| formula | symmetry | measured | functional | remark | result |
|---|---|---|---|---|---|
| rubidium gallium oxide (RbGa3O5) | No. 51 | - | r2SCAN | - | shear modulus μ 69 GPa; modulus of elasticity in tension 180 GPa |
| anhydrite (CaSO4) | Cmcm | - | r2SCAN+U, scaled to measurement | - | Mn²⁺ emission energy (r2SCAN+U) 2.56 eV |
| Ga2Ge2O7 | No. 14 | - | r2SCANh | - | computed direct band gap 3.99 eV; ρ_calc 5.11 g/cc; energy relative to competing phases 59 meV/atom |
| NbSe3 | P21/m | volume = 21.39 Å³/atom (diffraction) | r2SCAN+rVV10 | - | mean atomic volume 21.8 A^3/atom |
| SrCa2GeI2 | No. 22 | - | r2SCAN+rVV10 | - | compression modulus 27 GPa |
| Ti8CN2 | No. 12 | - | r2SCAN | - | compression modulus 167 GPa |
| Fe2Co3Al | P-3m1 | - | r2SCAN | - | shear modulus μ 123 GPa; modulus of elasticity in tension 307 GPa |
| Mg6CdMnGa8Al8O32 | P1 | - | PBE0 | the magnetic order is undecided | net spin moment 0.09 μB per atom |
| BaMn3Co8Ge3As2 | No. 115 | - | r2SCAN | - | compression modulus 97 GPa |
| cesium bismuth tantalum oxide (Cs3Bi2Ta3O12) | No. 166 | - | r2SCAN | - | ΔHf -2.42 eV/atom |
| iron titanium oxide (Fe13Ti7O30) | No. 1 | - | r2SCAN+U | - | computed direct band gap 0.78 eV |
| Li10Ca2Te3Se4 | No. 164 | - | HSE06 | - | computed direct band gap 3.20 eV; computed band-gap energy (incl. SOC) 2.30 eV |